Simulation summary

When Ge3S5Se in P3m1 is calculated with PBE+D3(BJ), the elastic stiffness constant C44 is 10.94 GPa and the isotropic Poisson ratio (VRH) is 0.256. When Cd2Hg3S3Se2 in R3m is calculated with MACE-MPA-0 (machine-learned potential), the elastic stiffness constant C44 is 11.69 GPa. When TaCo2Al in P4/mmm is calculated with SevenNet-0 (machine-learned potential), the elastic stiffness constant C44 is 40.35 GPa, the isotropic Poisson ratio (VRH) is 0.407, the longitudinal sound velocity v_l (polycrystalline) is 4.761 km/s, the transverse sound velocity v_t of the polycrystalline aggregate is 1.883 km/s and the Debye temperature from elastic constants is 270.0 K. When Co5Ag6Ni in P3m1 is calculated with PET-OMat-S (machine-learned potential), the elastic stiffness constant C44 is 29.08 GPa, the isotropic Poisson ratio (VRH) is 0.352, the longitudinal sound velocity v_l (polycrystalline) is 4.304 km/s, the transverse sound velocity v_t of the polycrystalline aggregate is 2.057 km/s and the Debye temperature from elastic constants is 282.8 K. We ran GGA-PBEsol on NaSbO3 (sodium metaantimonate) in P4/mbm and found that its elastic stiffness constant C44 is 92.74 GPa. We ran GFN1-xTB (tight binding) on Ga3ScO6 in R3 and found that its elastic stiffness constant C44 is 34.37 GPa, its isotropic Poisson ratio (VRH) is 0.344, its longitudinal sound velocity v_l (polycrystalline) is 5.678 km/s, its transverse sound velocity v_t of the polycrystalline aggregate is 2.771 km/s and its Debye temperature from elastic constants is 429.0 K. Measurements on NbN (Fm-3m) find a C44 of 117 GPa (295 K, neutron scattering). We ran GGA-PBEsol on NbN in Fm-3m (remark: doubtful: the cell's symmetry or starting geometry may have kept it from a lower structure) and found that its elastic stiffness constant C44 is 91.19 GPa. Measurements on Mn (A12, I-43m) find a transverse speed of sound of 3280 m/s. Measurements on Mn (I-43m) find a longitudinal speed of sound of 5.56 km/s (298 K). Measurements on Mn (cubic) find a Debye temperature of 400 K. Measurements on Mn (α, complex cubic, I-43m) find a Poisson's ratio of 0.24. When Mn (elemental manganese) in Fm-3m is calculated with r²SCAN+rVV10 (remark: doubtful), the elastic stiffness constant C44 is 192.4 GPa, the isotropic Poisson ratio (VRH) is 0.308, the longitudinal sound velocity v_l (polycrystalline) is 7.532 km/s, the transverse sound velocity v_t of the polycrystalline aggregate is 3.970 km/s and the Debye temperature from elastic constants is 606.3 K. We ran EAM (force field) on TaCu5 in P6322 and found that its elastic stiffness constant C44 is 42.21 GPa, its isotropic Poisson ratio (VRH) is 0.337, its longitudinal sound velocity v_l (polycrystalline) is 4.189 km/s, its transverse sound velocity v_t of the polycrystalline aggregate is 2.080 km/s and its Debye temperature from elastic constants is 300.9 K. As measured, Rh (Fm-3m) has a C44 of 184 GPa (fcc, 300 K), a Poisson's ratio of 0.26 (fcc), a longitudinal speed of sound of 6 km/s, a transverse speed of sound of 3470 m/s and a Debye temperature of 480 K (0 K). When Rh (elemental rhodium) is calculated with GGA-PBE, the elastic stiffness constant C44 is 178.7 GPa, the isotropic Poisson ratio (VRH) is 0.255, the longitudinal sound velocity v_l (polycrystalline) is 6.104 km/s, the transverse sound velocity v_t of the polycrystalline aggregate is 3.499 km/s and the Debye temperature from elastic constants is 478.5 K. When BaGa2Si2O8 in P-3 is calculated with SevenNet-l3i5 (machine-learned potential), the elastic stiffness constant C44 is 25.10 GPa, the isotropic Poisson ratio (VRH) is 0.325, the longitudinal sound velocity v_l (polycrystalline) is 5.682 km/s, the transverse sound velocity v_t of the polycrystalline aggregate is 2.894 km/s and the Debye temperature from elastic constants is 385.4 K. Experimentally, Sn (tetragonal, I41/amd) has a Poisson's ratio of 0.33 (298 K). When fcc elemental tin is calculated with AM05, the elastic stiffness constant C44 is 19.15 GPa and the isotropic Poisson ratio (VRH) is 0.445. When Ge3C in P-4m2 is calculated with GFN1-xTB (tight binding), the elastic stiffness constant C44 is 50.36 GPa, the isotropic Poisson ratio (VRH) is 0.285, the Vickers hardness (empirical model) is 7.444 GPa, the longitudinal sound velocity v_l (polycrystalline) is 5.567 km/s, the transverse sound velocity v_t of the polycrystalline aggregate is 3.053 km/s and the Debye temperature from elastic constants is 386.4 K. We ran PET-OMAD-S (machine-learned potential) on InGa4P3As2 in R3m and found that its elastic stiffness constant C44 is 31.60 GPa. In the lab, Ag (Fm-3m) shows a C44 of 46 GPa (single crystal, 300 K), a Poisson's ratio of 0.38 (bulk), a longitudinal speed of sound of 3650 m/s (298 K), a transverse speed of sound of 1.61 km/s (polycrystal, 295 K) and a Debye temperature of 215 K (representative value). We ran LDA on Ag (metallic silver) and found that its elastic stiffness constant C44 is 57.15 GPa, its isotropic Poisson ratio (VRH) is 0.376, its longitudinal sound velocity v_l (polycrystalline) is 4.106 km/s, its transverse sound velocity v_t of the polycrystalline aggregate is 1.829 km/s and its Debye temperature from elastic constants is 243.8 K. We ran EAM (force field) on TiTaW2Mo4 in P4/mmm and found that its elastic stiffness constant C44 is 113.7 GPa. Experiment gives V (Im-3m) a C44 of 42.5 GPa (single crystal, 293 K, ultrasonic), a Poisson's ratio of 0.365 (isotropic), a longitudinal speed of sound of 6023 m/s (293 K), a transverse speed of sound of 2.78 km/s (polycrystal, 295 K, ultrasonic interferometry) and a Debye temperature of 383 K (A2). When body-centered cubic vanadium metal is calculated with LDA, the elastic stiffness constant C44 is 9.47 GPa, the isotropic Poisson ratio (VRH) is 0.441, the longitudinal sound velocity v_l (polycrystalline) is 6.014 km/s, the transverse sound velocity v_t of the polycrystalline aggregate is 1.948 km/s and the Debye temperature from elastic constants is 284.3 K. When NbC (Fm-3m) is measured, the C44 is 150 GPa (rock salt, single crystal), the Poisson's ratio is 0.22 (298 K) and the Debye temperature is 637 K (NaCl type, 298 K, diffraction, X-ray Debye-Waller factors). When rock-salt NbC in Fm-3m is calculated with GGA-PBEsol, the elastic stiffness constant C44 is 181.7 GPa, the isotropic Poisson ratio (VRH) is 0.219, the longitudinal sound velocity v_l (polycrystalline) is 8.837 km/s, the transverse sound velocity v_t of the polycrystalline aggregate is 5.299 km/s and the Debye temperature from elastic constants is 784.8 K. When WS3 (tungsten(VI) sulfide) in Pm-3m is calculated with TPSS, the elastic stiffness constant C44 is 23.40 GPa. We ran PET-OMat-S+D3(BJ) (machine-learned potential) on Cd4SSeTe2 in P-42m and found that its elastic stiffness constant C44 is 17.16 GPa, its isotropic Poisson ratio (VRH) is 0.375, its longitudinal sound velocity v_l (polycrystalline) is 3.388 km/s, its transverse sound velocity v_t of the polycrystalline aggregate is 1.515 km/s and its Debye temperature from elastic constants is 162.6 K. When Pt2CuIn in P4/mmm is calculated with MACE-MPA-0 (machine-learned potential), the elastic stiffness constant C44 is 68.84 GPa, the isotropic Poisson ratio (VRH) is 0.338, the longitudinal sound velocity v_l (polycrystalline) is 4.021 km/s, the transverse sound velocity v_t of the polycrystalline aggregate is 1.991 km/s and the Debye temperature from elastic constants is 264.9 K. When MoFe6Co in P-6m2 is calculated with MACE-MPA-0 (machine-learned potential), the elastic stiffness constant C44 is 24.56 GPa and the isotropic Poisson ratio (VRH) is 0.419. We ran PET-OMat-S (machine-learned potential) on PbAl7 in P4/mmm and found that its elastic stiffness constant C44 is 21.21 GPa. We ran SevenNet-l3i5 (machine-learned potential) on Mn3CoNi8 in P4/mmm and found that its elastic stiffness constant C44 is 108.9 GPa. We ran PET-MAD-S 1.6 (machine-learned potential) on TaSiC2 in P3m1 and found that its elastic stiffness constant C44 is 84.47 GPa, its isotropic Poisson ratio (VRH) is 0.275, its longitudinal sound velocity v_l (polycrystalline) is 6.711 km/s, its transverse sound velocity v_t of the polycrystalline aggregate is 3.739 km/s and its Debye temperature from elastic constants is 537.8 K. We ran GGA-PBE on SrCd in Pm-3m and found that its elastic stiffness constant C44 is 19.58 GPa, its isotropic Poisson ratio (VRH) is 0.252, its longitudinal sound velocity v_l (polycrystalline) is 2.972 km/s, its transverse sound velocity v_t of the polycrystalline aggregate is 1.711 km/s and its Debye temperature from elastic constants is 175.0 K. When ordered PtP1.75Sb0.25 in R3 is calculated with MACE-MPA-0 (machine-learned potential), the elastic stiffness constant C44 is 101.2 GPa, the isotropic Poisson ratio (VRH) is 0.275, the longitudinal sound velocity v_l (polycrystalline) is 5.646 km/s, the transverse sound velocity v_t of the polycrystalline aggregate is 3.145 km/s and the Debye temperature from elastic constants is 406.9 K. We ran SevenNet-l3i5 (machine-learned potential) on CrFeCo6Si8 in R3 and found that its elastic stiffness constant C44 is 69.68 GPa, its isotropic Poisson ratio (VRH) is 0.327, its longitudinal sound velocity v_l (polycrystalline) is 6.734 km/s, its transverse sound velocity v_t of the polycrystalline aggregate is 3.416 km/s and its Debye temperature from elastic constants is 511.4 K. In the lab, Pt (Fm-3m) shows a C44 of 76.5 GPa (single crystal, 300 K), a Poisson's ratio of 0.39 (298 K), a longitudinal speed of sound of 3988 m/s (polycrystal, 293 K), a transverse speed of sound of 1.67 km/s (298 K) and a Debye temperature of 240 K (fcc). When Pt (platinum) is calculated with GGA-PBE, the elastic stiffness constant C44 is 61.47 GPa, the isotropic Poisson ratio (VRH) is 0.400, the longitudinal sound velocity v_l (polycrystalline) is 3.933 km/s, the transverse sound velocity v_t of the polycrystalline aggregate is 1.604 km/s and the Debye temperature from elastic constants is 216.3 K. When V3AlC2 in P63/mmc is calculated with PET-OMat-S (machine-learned potential), the elastic stiffness constant C44 is 162.6 GPa, the isotropic Poisson ratio (VRH) is 0.192, the longitudinal sound velocity v_l (polycrystalline) is 8.632 km/s, the transverse sound velocity v_t of the polycrystalline aggregate is 5.330 km/s and the Debye temperature from elastic constants is 785.2 K. We ran MACE-MPA-0 (machine-learned potential) on TiSiO4 (titanium orthosilicate) in P-421m and found that its elastic stiffness constant C44 is 158.9 GPa, its isotropic Poisson ratio (VRH) is 0.247, its longitudinal sound velocity v_l (polycrystalline) is 10.36 km/s, its transverse sound velocity v_t of the polycrystalline aggregate is 6.008 km/s and its Debye temperature from elastic constants is 946.9 K. Measurements on Ni3Fe (Pm-3m) find a C44 of 123 GPa (rectangular parallelepiped resonance) and an ordered moment of 2.75 μB (for Fe, neutron diffraction). Measurements on Ni3Fe (phase not stated) find a Debye temperature of 400 K (calorimetric, approximate value, specific heat). We ran GGA-PBEsol on L12 Ni3Fe and found that its elastic stiffness constant C44 is 144.9 GPa, its largest local spin magnetic moment μ_spin is 2.829 μ_B, its isotropic Poisson ratio (VRH) is 0.293, its longitudinal sound velocity v_l (polycrystalline) is 6.339 km/s, its transverse sound velocity v_t of the polycrystalline aggregate is 3.431 km/s and its Debye temperature from elastic constants is 518.8 K.